Calculated properties

Q: What does r²SCAN+rVV10+SOC give for a neutral C interstitial in NbRh7 (space group Fm-3m) (32-atom cell, Nb-rich)?
A: The formation energy is 0.93 eV.

Task: estimate the LDA result for the CsAsH$_2$ (010) surface (space group Cm) (14.8 Å thick).
Answer: VBM depth below vacuum 3.60 eV

Task: estimate the PBEsol result for a neutral Ba interstitial in BaLaTe2 (space group R3m) (28-atom cell).
Answer: electronic DOS in a window of about ±0.4 eV centered on the Fermi energy 0.554 states/eV per atom

Task: estimate the PBEsol result for Al$_3$PtTi$_2$ (space group P6$_3$/mmc).
Answer: E$_f$ -0.68 eV atom⁻¹

Q: What does r²SCAN+D3(BJ)-ATM give for the LiKO (001) surface (space group Cmce) (12.8 Å thick)?
A: The surface formation energy is 1.10 J m⁻².

Q: What does PET-OMAD-S+D3(BJ) (machine-learned potential) give for CoAsO4 (space group C2/m)?
A: The Hill shear modulus is 53.76 GPa, the E$_{VRH}$ is 130.6 GPa and the VRH Poisson's ratio is 0.214.

Task: estimate the HISS result for Hg at the Ga position (HgGa) (site 1 of 3) in Ga$_3$MgCa$_4$ (space group P4/mmm) (1 of 12 replaced).
Answer: electronic DOS in a window of about ±0.4 eV centered on the Fermi energy 0.358 states/eV per atom

Q: What does HSE12+SOC give for the AlRbS$_2$ (110) surface (space group Ama2) (7.8 Å thick) (remark: doubtful: it includes the strain energy of another functional's geometry)?
A: The surface formation energy is 0.57 J m⁻².

Task: estimate the r²SCAN+SOC result for AlCu$_6$Y$_2$ (space group P$\bar{3}$m1).
Answer: electronic DOS in a window of about ±0.4 eV centered on the Fermi energy 0.463 states/eV per atom

Task: estimate the PBEsol result for In at the Zr position (InZr) in monoclinic ZrO$_2$ (1 of 16 replaced) (remark: doubtful).
Answer: energy of substitution 7.95 eV

Q: What does MGGAC give for Al$_3$AuPt$_2$Zr$_3$ (space group P31m)?
A: The electronic DOS in a window of about ±0.4 eV centered on the Fermi energy is 0.480 states/eV per atom.

Q: What does r2SCAN give for Pt at the Au position (PtAu) (next to 9 Au and 3 Zn) in ZnAu$_3$ (space group R$\bar{3}$m) (8.33% Pt substitution)?
A: The length of lattice vector a is 2.928 Å, the c-axis length is 26.82 Å, the average nearest-neighbor distance at the 12-coordinate dopant site is 2.854 Å and the relative change in volume per atom is -1.098 %.

Q: What does r2SCAN give for the Cu$_2$Ba$_2$O$_3$ (100) surface (space group C2/m) (6.5 Å thick)?
A: The calculated band-gap energy is 2.02 eV.

Task: estimate the HSE06 result for Ge$_3$Si (space group P2$_1$/m).
Answer: volume per atom 22.1 Å3/atom

Q: What does PET-MAD-S 1.6 (machine-learned potential) give for Ga$_3$NPSb (space group P3m1)?
A: The volume per atom is 19.7 Å3/atom.

Q: What does LDA give for Y at the La position (YLa) (site 2 of 3) in La$_2$O$_3$ (space group R$\bar{3}$) (1 of 12 replaced)?
A: The calculated maximum gap around the Fermi energy is 3.454 eV and the calculated electronic gap between occupied and empty levels is 3.454 eV.
When undoped La2O3 (P-3m1) is measured, the band gap is 5.4 eV (single crystal, optical absorption edge).